Calculated properties

crystal; symmetry; case; method; result; lab value
hexagonal MgHfHg6; #187; -; PET-OMat-S (machine-learned potential); "Voigt–Reuss–Hill shear modulus 6.24 GPa; Young's modulus (Voigt–Reuss–Hill average) 18.09 GPa; single-crystal elastic constant C11 62.68 GPa; single-crystal elastic constant C12 61.27 GPa; single-crystal elastic constant C13 46.08 GPa; single-crystal elastic constant C33 108.0 GPa"; -
rhombohedral LiBiO3; #148; -; SevenNet-0 (machine-learned potential); "Voigt–Reuss–Hill shear modulus 15.24 GPa; Young's modulus (Voigt–Reuss–Hill average) 42.20 GPa; single-crystal elastic constant C11 142.4 GPa; single-crystal elastic constant C12 63.49 GPa; single-crystal elastic constant C13 19.89 GPa; single-crystal elastic constant C33 89.03 GPa"; -
trigonal Mg3SeTe2; #164; -; PET-OMat-S (machine-learned potential); "Voigt–Reuss–Hill shear modulus 32.94 GPa; Young's modulus (Voigt–Reuss–Hill average) 81.11 GPa; single-crystal elastic constant C11 93.26 GPa; single-crystal elastic constant C12 27.85 GPa; single-crystal elastic constant C13 29.16 GPa; single-crystal elastic constant C33 93.78 GPa"; -
1T-HfSe2; P-3m1; -; PET-MAD-S 1.6+D3(BJ) (machine-learned potential); "Voigt–Reuss–Hill shear modulus 27.80 GPa; Young's modulus (Voigt–Reuss–Hill average) 67.90 GPa; single-crystal elastic constant C11 116.7 GPa; single-crystal elastic constant C12 22.65 GPa; single-crystal elastic constant C13 11.10 GPa; single-crystal elastic constant C33 62.21 GPa"; -
trigonal Na2SeO; #157; -; MACE-MPA-0 (machine-learned potential); "Voigt–Reuss–Hill shear modulus 7.70 GPa; Young's modulus (Voigt–Reuss–Hill average) 20.34 GPa; single-crystal elastic constant C11 35.73 GPa; single-crystal elastic constant C12 7.66 GPa; single-crystal elastic constant C13 4.18 GPa; single-crystal elastic constant C33 74.07 GPa"; -
Cr2Te3; R-3; -; PET-OMat-S (machine-learned potential); "Voigt–Reuss–Hill shear modulus 26.55 GPa; Young's modulus (Voigt–Reuss–Hill average) 63.20 GPa; single-crystal elastic constant C11 71.07 GPa; single-crystal elastic constant C12 17.10 GPa; single-crystal elastic constant C13 19.98 GPa; single-crystal elastic constant C33 51.90 GPa"; -
GaAl2As3; P3m1; -; RPBE; "Voigt–Reuss–Hill shear modulus 39.24 GPa; Young's modulus (Voigt–Reuss–Hill average) 97.12 GPa"; -
Ta3HfC2; P63/mmc; -; MACE-MPA-0 (machine-learned potential); "Voigt–Reuss–Hill shear modulus 58.27 GPa; Young's modulus (Voigt–Reuss–Hill average) 162.2 GPa; single-crystal elastic constant C11 365.0 GPa; single-crystal elastic constant C12 235.7 GPa; single-crystal elastic constant C13 163.2 GPa; single-crystal elastic constant C33 399.3 GPa"; -
tetragonal Sr2ScNbO6; #123; -; MACE-MPA-0 (machine-learned potential); "Voigt–Reuss–Hill shear modulus 84.19 GPa; Young's modulus (Voigt–Reuss–Hill average) 212.1 GPa; single-crystal elastic constant C11 305.9 GPa; single-crystal elastic constant C12 74.44 GPa; single-crystal elastic constant C13 74.51 GPa; single-crystal elastic constant C33 268.0 GPa"; -
rhombohedral GaP; #166; -; PBE; "Voigt–Reuss–Hill shear modulus 46.95 GPa; Young's modulus (Voigt–Reuss–Hill average) 113.7 GPa; energy difference ΔE with respect to the zincblende phase 128.9 meV atom⁻¹; ν (Hill average) 0.210; Vickers hardness HV from an empirical formula 7.089 GPa"; GaP (F-43m): shear modulus 55.3 GPa (isotropic average of measured elastic constants), Young's modulus 142 GPa, Poisson's ratio 0.244 (isotropic average of measured elastic constants), Knoop hardness 8.34 GPa
PbSi3C2Ge2; P3m1; -; PET-MAD-S 1.6 (machine-learned potential); "Voigt–Reuss–Hill shear modulus 45.63 GPa; Young's modulus (Voigt–Reuss–Hill average) 116.8 GPa; single-crystal elastic constant C11 158.5 GPa; single-crystal elastic constant C12 59.47 GPa; single-crystal elastic constant C13 44.50 GPa; single-crystal elastic constant C33 180.5 GPa"; -
tetragonal In2AlAs3; #119; -; PBEsol; "Voigt–Reuss–Hill shear modulus 30.25 GPa; Young's modulus (Voigt–Reuss–Hill average) 77.87 GPa; single-crystal elastic constant C11 108.5 GPa; single-crystal elastic constant C12 27.79 GPa; single-crystal elastic constant C13 47.55 GPa"; -
orthorhombic InGaAlP3; #44; lattice parameters set to InGaAlAs3 values; PBE; "Voigt–Reuss–Hill shear modulus 36.87 GPa; Young's modulus (Voigt–Reuss–Hill average) 84.30 GPa; ν (Hill average) 0.143; longitudinal acoustic velocity (polycrystalline average) 5.177 km/s; transverse acoustic velocity vT in polycrystalline form 3.341 km/s"; -
orthorhombic V3Cr3Ga2; #25; -; PET-OMat-S (machine-learned potential); "Voigt–Reuss–Hill shear modulus 69.75 GPa; Young's modulus (Voigt–Reuss–Hill average) 183.2 GPa"; -
cubic K2NaYF6; #225; -; PET-MAD-S 1.6+D3(BJ) (machine-learned potential); "Voigt–Reuss–Hill shear modulus 16.06 GPa; Young's modulus (Voigt–Reuss–Hill average) 42.87 GPa; single-crystal elastic constant C11 91.15 GPa; single-crystal elastic constant C12 19.40 GPa; single-crystal elastic constant C44 8.73 GPa; ν (Hill average) 0.335"; -
rock-salt TiN; Fm-3m; -; MACE-MPA-0 (machine-learned potential); "Voigt–Reuss–Hill shear modulus 163.9 GPa; Young's modulus (Voigt–Reuss–Hill average) 401.4 GPa; single-crystal elastic constant C11 542.7 GPa; single-crystal elastic constant C12 92.24 GPa; single-crystal elastic constant C44 132.3 GPa"; shear modulus 192 GPa (cubic), Young's modulus 440 GPa, C11 631 GPa (cubic), C12 165 GPa (cubic), C44 163 GPa (cubic)